Simulation summary

At the Boltzmann equation in PET-MAD, on a structure that the potential relaxed and DFT didn't level, Li2PtO3 (C2/m) (temperature: 300) shows a proportion of heat-carrying phonon scattering due to 4-phonon interactions at room temperature (Peierls-Boltzmann equation, machine-learning force field) of 19.1 %, a MLIP-BTE mean free path Λ_50 at 50% thermal conductivity accumulation at room temperature of 11.6 nm, a BTE-calculated a-axis lattice thermal conductivity κ_L at room temperature using a machine learning potential (MLP) of 4.38 W/m-K, a lattice thermal conductivity along the b axis at room temperature from the Boltzmann transport equation with a machine-learning potential of 3.94 W/m-K and a lattice contribution to the c-axis thermal conductivity at room temperature from Boltzmann transport theory with a machine learning potential (MLP) of 2.72 W/m-K.
According to HSE06 hybrid DFT, Ba2Br5Cs (Cmcm) has a volume of 46.6 A^3/atom. When Ba2Br5Cs (P21/c) is measured, the volume is 37.36 Å³/atom (diffraction).
At the HSE06 with spin-orbit coupling level, HgMo3Se6 (P-6m2) shows a minimum direct gap minus fundamental gap from HSE06 with spin-orbit coupling of 0.08 eV and a SOC-induced band gap narrowing (HSE06) of 0.00 eV.
At the DD-RSH-CAM with spin-orbit coupling level, GeInPSi (Pmm2) shows a calculated E_gap of 1.14 eV.